According to PBE, willemite-II Si3N4 (I-43d) (remark: doubtful) has a formation energy of -1.00 eV/atom. Experiment gives Si3N4 (P63) a formation enthalpy of -828 kJ/mol (powder, 298.15 K, fluorine combustion calorimetry). According to B3LYP, Li2ClBr (P3m1) (+2% biaxial strain in the (0001) plane) has a theoretical smallest direct gap of 6.857 eV. According to PBEsol, Ca₂Al₃As₃ (P4mm) has a density of states within about 0.2 eV of the Fermi level of 0.247 states/eV per atom. According to PBEsol, VMo₂N₃ (P6̄m2) (+2.4% biaxial strain in the (11-20) plane) has a strain normal to the (11-20) plane of -1.588 %. According to HSE06, LaMnBiO (P4/nmm) (at 4 GPa) has a theoretical band gap of 1.06 eV. According to r2SCAN+D3(BJ)-ATM, Tl₂Ga₂SSe₃ (P3m1) has a volume of 27.0 Å³/atom. At the PBE level, Cs₂AgCrCl₆ (P3̄m1) (+2% uniaxial strain along [11-20], other dimensions held) shows a largest spin moment on one atom of 2.867 μB, an energy relative to the unstrained cell of 0.482 meV/atom and a uniaxial stress, positive in tension of 0.353 GPa. According to PBE, AuCu3-type LaPb₃ (remark: without LO-TO splitting) has a highest zone-center phonon of 110 cm-1. At the PBE level, GeSi₃C₃Sn (R3m) shows a density of states within about 0.2 eV of the Fermi level of 0.239 states/eV per atom. According to rigid-ion Morse (force field), BaO (P6₃/mmc) has an energy relative to the rocksalt structure of 194.0 meV/atom. At the PBE+D3 level, AuBr (P42/ncm) (-2.4% biaxial strain in the (001) plane) (remark: doubtful) shows a hole mass (harmonic mean over directions) of 0.769 m_e. According to PBE, Pd2AuAgZn2 (P-6m2) has a formation energy of -0.27 eV/atom.